Calculated properties

Task: estimate the GFN1-xTB (tight binding) result for SiSn in P3m1, #156.
Answer: volume 27.5 Å³/atom

Task: estimate the rVV10 result for C$_5$H$_4$O$_3$ in P2$_1$/c, #14.
Answer: volume 9.6 Å³/atom
When C5H4O3 (P21/c) is measured, the volume is 9.97 Å³/atom (120 K, diffraction).

Q: What does rVV10 give for C$_{10}$H$_8$Cl$_2$AuI$_2$N$_2$ in P$\bar{1}$, #2?
A: The volume is 13.8 Å³/atom.

Q: What does PBEsol give for the K-Cd-Pb compound K$_2$CdPb in Cmcm, #63?
A: The volume is 37.5 Å³/atom.
When K2CdPb (Ama2) is measured, the volume is 38.04 Å³/atom (diffraction).

Q: What does PBEsol give for the Ag-Sn compound Ag$_4$Sn in C2/m, #12 (+3.6% isotropic strain within the (100) plane)?
A: The volume is 18.1 Å³/atom.

Q: What does MACE-MPA-0 (machine-learned potential) give for Ti3Co2Cu2 in I4/mmm (at 12 GPa)?
A: The volume is 12.8 Å³/atom.

Task: estimate the PBEsol result for KU2Te6 in Immm.
Answer: volume 32.3 Å³/atom

Q: What does r²SCAN give for Nb$_2$VSiGe$_5$ in C2, #5?
A: The volume is 15.4 Å³/atom.